1. Ca4N2Se in Cmcm, at 20 GPa: HSE06 lattice constant a 3.503 Å, b-axis length 11.43 Å, c-axis length 11.37 Å, volumetric mass density 3.900 g/cm^3, average distance from each atom to its closest neighbor 2.337 Å, shortest center-to-vertex distance in the N coordination polyhedron 2.233 Å
2. GaB₄As₃PSb in P1, #1, at 6 GPa: HSE06 lattice constant a 4.938 Å, b-axis length 5.994 Å, c-axis length 6.008 Å, volumetric mass density 5.495 g/cm^3, average distance from each atom to its closest neighbor 2.053 Å, shortest center-to-vertex distance in the B coordination polyhedron 1.951 Å
3. SnPt2S2Se4 in P3m1, -1.2% uniaxial strain along [1-100]: r2SCAN+D3(BJ) lattice constant a 3.670 Å, c-axis length 16.68 Å, volumetric mass density 7.530 g/cm^3, average distance from each atom to its closest neighbor 2.515 Å, shortest center-to-vertex distance in the Sn coordination polyhedron 2.574 Å, longest Sn–neighbour distance in the first coordination sphere 2.674 Å
4. rock-salt VN in Fm-3m, at 12 GPa: r²SCAN lattice constant a 4.061 Å, volumetric mass density 6.444 g/cm^3, average distance from each atom to its closest neighbor 2.030 Å, shortest center-to-vertex distance in the N coordination polyhedron 2.030 Å, longest N–neighbour distance in the first coordination sphere 2.030 Å, ΔV/V_0 -3.288 % [expt.: VN (face-centred cubic, Fm-3m) at ambient pressure: density 6.1 g/cm³; VN (fcc, Fm-3m) at ambient pressure: a = 4.137 Å]
5. hafnium aluminum germanide (HfAlGe) in Cmcm, #63, (001) plane strained biaxially by +1.5%: r²SCAN lattice constant a 3.900 Å, b-axis length 14.66 Å, c-axis length 3.772 Å, volumetric mass density 8.566 g/cm^3, average distance from each atom to its closest neighbor 2.726 Å, shortest center-to-vertex distance in the Hf coordination polyhedron 2.732 Å
6. scandium lead tantalum oxide (ScPb₂TaO₆) in P4/mbm, #127: HSE06 lattice constant a 5.697 Å, c-axis length 8.236 Å, volumetric mass density 9.149 g/cm^3, average distance from each atom to its closest neighbor 2.099 Å, shortest center-to-vertex distance in the O coordination polyhedron 1.973 Å, longest O–neighbour distance in the first coordination sphere 2.145 Å
7. B₄N₂PSb in Cm, #8: r2SCAN+rVV10 lattice constant a 13.34 Å, b-axis length 2.666 Å, c-axis length 5.348 Å, volumetric mass density 4.082 g/cm^3, average distance from each atom to its closest neighbor 1.643 Å, lattice parameter β (conventional cell) 106.6 degrees
8. iron gallium iodide (FeGaI₆) in Cm, #8: HSE06+D3 lattice constant a 13.65 Å, b-axis length 8.475 Å, c-axis length 7.807 Å, volumetric mass density 3.896 g/cm^3, average distance from each atom to its closest neighbor 2.527 Å, lattice parameter β (conventional cell) 123.2 degrees
9. NiZnC₄N₄ in P4₂/mcm, #132: HSE06 lattice constant a 5.322 Å, c-axis length 12.94 Å, volumetric mass density 2.068 g/cm^3, average distance from each atom to its closest neighbor 1.307 Å, shortest center-to-vertex distance in the Ni coordination polyhedron 1.846 Å, longest Ni–neighbour distance in the first coordination sphere 1.846 Å [expt.: a = 5.263, c = 12.987 Å (single crystal, 300 K, single-crystal X-ray diffraction)]
10. Mn3Ir in P63/mmc, at 2 GPa: r²SCAN lattice constant a 5.117 Å, c-axis length 3.995 Å, volumetric mass density 13.09 g/cm^3, average distance from each atom to its closest neighbor 2.430 Å, average distance from the Ir site to its 12 nearest neighbors 2.551 Å [expt.: Mn3Ir (L12 (AuCu3 type), Pm-3m) at ambient pressure: density 11070 kg/m³]
11. CH3F in P21/c, at 2 GPa: rVV10 (remark: doubtful: the cells may differ in a second way, such as a distortion that only some of them made, so their differences needn't come from the stated change) lattice constant a 3.882 Å, b-axis length 6.762 Å, c-axis length 6.258 Å, volumetric mass density 1.488 g/cm^3, ΔV/V_0 -13.46 %
12. Cr-Rh-Ni compound CrRhNi₂ in F222, #22, (001) plane strained biaxially by -1.2%: r²SCAN (remark: doubtful) lattice constant a 5.047 Å, b-axis length 5.049 Å, c-axis length 7.404 Å, volumetric mass density 9.586 g/cm^3, average distance from each atom to its closest neighbor 2.524 Å, shortest center-to-vertex distance in the Cr coordination polyhedron 2.524 Å
13. Ag-Al compound Ag₅Al₄ in Immm, #71, (010) plane strained biaxially by -2.4%: r²SCAN lattice constant a 3.786 Å, b-axis length 9.116 Å, c-axis length 8.519 Å, volumetric mass density 7.311 g/cm^3, average distance from each atom to its closest neighbor 2.771 Å, shortest center-to-vertex distance in the Al coordination polyhedron 2.767 Å
14. stannite-type Cu₂HgSnSe₄, (001) plane strained biaxially by +2%: r²SCAN lattice constant a 5.985 Å, c-axis length 11.17 Å, volumetric mass density 6.328 g/cm^3, average distance from each atom to its closest neighbor 2.487 Å, shortest center-to-vertex distance in the Cu coordination polyhedron 2.433 Å, longest Cu–neighbour distance in the first coordination sphere 2.433 Å [expt.: unstrained Cu2HgSnSe4 (I-42m): a = 5.829 Å (powder X-ray diffraction); unstrained Cu2HgSnSe4 (tetragonal, I-42m): density 6.45 g/cm³ (experimental density)]
15. Au-Zn compound AuZn₅ in P2₁/m, #11: r²SCAN lattice constant a 3.816 Å, b-axis length 7.991 Å, c-axis length 5.928 Å, volumetric mass density 9.678 g/cm^3, average distance from each atom to its closest neighbor 2.616 Å, lattice parameter β (conventional cell) 96.11 degrees
16. In₄GeS₃ in I4/mmm, #139, at 1 GPa: r²SCAN lattice constant a 5.596 Å, c-axis length 11.15 Å, volumetric mass density 5.975 g/cm^3, average distance from each atom to its closest neighbor 2.779 Å, shortest center-to-vertex distance in the S coordination polyhedron 2.787 Å, longest S–neighbour distance in the first coordination sphere 2.814 Å
17. ZnInPO in Pmc2₁, #26, uniaxial strain ε = -2.25% along [100]: r²SCAN lattice constant a 3.799 Å, b-axis length 6.266 Å, c-axis length 5.942 Å, volumetric mass density 5.334 g/cm^3, average distance from each atom to its closest neighbor 2.153 Å, shortest center-to-vertex distance in the P coordination polyhedron 2.286 Å
18. ZrTiS4 in P2/m, +3% biaxial strain in the (100) plane: HSE06+D3 lattice constant a 5.838 Å, b-axis length 3.636 Å, c-axis length 6.299 Å, volumetric mass density 3.321 g/cm^3, average distance from each atom to its closest neighbor 2.469 Å, shortest center-to-vertex distance in the Ti coordination polyhedron 2.445 Å
19. zirconium titanium tantalum nitride (Zr₄TiTaN₆) in Amm2, #38, (100) plane strained biaxially by -1%: r²SCAN lattice constant a 5.472 Å, b-axis length 3.079 Å, c-axis length 16.00 Å, volumetric mass density 8.351 g/cm^3, average distance from each atom to its closest neighbor 2.212 Å, shortest center-to-vertex distance in the Ti coordination polyhedron 2.191 Å
20. NiAs-type PtSn in P6₃/mmc, #194, (11-20) plane strained biaxially by +1.5%: r²SCAN lattice constant a 4.170 Å, c-axis length 5.564 Å, volumetric mass density 12.65 g/cm^3, average distance from each atom to its closest neighbor 2.762 Å, shortest center-to-vertex distance in the Sn coordination polyhedron 2.762 Å, longest Sn–neighbour distance in the first coordination sphere 2.766 Å [expt.: unstrained PtSn (NiAs type, P63/mmc): a = 4.1, c = 5.43 Å (composition may deviate from nominal); unstrained PtSn (niggliite, nickeline group, P63/mmc): density 13.18 g/cm³]
21. neptunium iridium silicide (NpIr₂Si₂) in P4/nmm, #129, uniaxial strain ε = +0.75% along [001]: GGA-PBEsol (remark: not the ground state) lattice constant a 4.071 Å, c-axis length 9.886 Å, volumetric mass density 13.74 g/cm^3, average distance from each atom to its closest neighbor 2.527 Å, shortest center-to-vertex distance in the Np coordination polyhedron 3.088 Å, longest Np–neighbour distance in the first coordination sphere 3.255 Å
22. barium strontium zirconium sulfide (BaSrZrS₄) in I4mm, #107: HSE06 lattice constant a 4.947 Å, c-axis length 15.41 Å, volumetric mass density 3.913 g/cm^3, average distance from each atom to its closest neighbor 2.640 Å
23. Mo₂SSe₂Te in P3m1, #156: r2SCAN+rVV10 lattice constant a 3.329 Å, c-axis length 13.18 Å, volumetric mass density 6.688 g/cm^3, average distance from each atom to its closest neighbor 2.527 Å, shortest center-to-vertex distance in the Se coordination polyhedron 2.524 Å, longest Se–neighbour distance in the first coordination sphere 2.545 Å
24. Al-Ni compound AlNi in C2/m, #12, (001) plane strained biaxially by -3%: r²SCAN lattice constant a 11.18 Å, b-axis length 3.831 Å, c-axis length 6.644 Å, volumetric mass density 5.859 g/cm^3, average distance from each atom to its closest neighbor 2.356 Å, shortest center-to-vertex distance in the Ni coordination polyhedron 2.320 Å [expt.: unstrained AlNi (Pm-3m): density 5850 kg/m³, or 5.85 g/cm³]